Calculated properties

crystal & symmetry & system & functional & remark & result & expt. \\
\hline
tetragonal ordered ZnS$_{0.5}$Se$_{0.5}$ & P$\bar{4}$m2 & +1.6% (110) biaxial strain & PET-OMat-S+D3(BJ) (machine-learned potential) & - & cell volume per atom 21.3 A^3/atom & - \\
orthorhombic Al$_{2}$YN$_{3}$ & Cmc2$_{1}$ & -1% strain applied along the [010] axis & PBEsol & - & d$_{max}$ from Y to its first coordination shell 2.396 angstrom; average transverse strain 0.347 % & - \\
CaZrNi4Ge4 & C2/m & +1% biaxial strain in the (100) plane, other dimensions held & PBEsol & - & average DOS within approximately ±0.2 eV of the Fermi level 0.694 states/eV per atom; energy difference ΔE with respect to the unstrained lattice 2.226 meV atom⁻¹; mean in-plane stress σ$_{∥}$ (positive = tensile) 2.591 GPa & - \\
orthorhombic CoFeB & Ima2 & +3% (001) biaxial strain & PBEsol & - & cell volume per atom 8.9 A^3/atom & - \\
fcc iron & Fm$\bar{3}$m & - & AM05 & not the ground state & net magnetic moment μ 0.48 Bohr magnetons per atom & Fe (fcc, Fm-3m): saturation moment per atom 2.5 μB (film, metastable fcc, epitaxial, high-spin, lattice constant 3.65 A) \\
hexagonal close-packed iridium & - & - & GFN1-xTB (tight binding) & without LO-TO splitting & highest-frequency Γ mode without LO–TO splitting 104 cm-1 & - \\
orthorhombic AlB$_{3}$N$_{4}$ & Pmm2 & 3 GPa & PBE+D3(BJ) & - & cell volume per atom 9.6 A^3/atom & - \\
monoclinic Ti$_{2}$FeS$_{4}$ & C2/m & +3% (001) biaxial strain & PBEsol & - & d$_{max}$ from S to its first coordination shell 2.480 angstrom; ε$_{⊥}$ (normal to the (001) plane) -1.750 % & - \\
BiAlS3 & R3c & - & PBE & doubtful: it includes the strain energy of another functional's geometry & formation energy -0.63 eV atom⁻¹ & - \\
α-quartz-type aluminum phosphate & - & -2.4% (11$\bar{2}$0) biaxial strain & r2SCAN & - & lattice constant a 4.875 angstrom; lattice constant c 10.70 angstrom; density ρ 2.711 g/cc; minimum first-shell distance around Al 1.731 angstrom; d$_{max}$ from Al to its first coordination shell 1.742 angstrom & unstrained AlPO4 (P3121): density 2.57 g/cm³ (printed as specific gravity); unstrained AlPO4 (berlinite, P3121): a = 4.943, c = 10.948 Å (293 K) \\
hexagonal NbTa$_{2}$P$_{3}$ & P$\bar{6}$2m & - & PET-OMat-S (machine-learned potential) & - & formation energy -0.35 eV atom⁻¹ & - \\
α-Si3N4 & P31c & -1% biaxial strain in the (0001) plane & PBE & - & cell volume per atom 10.5 A^3/atom & unstrained Si3N4 (P31c): volume 10.49 Å³/atom (diffraction) \\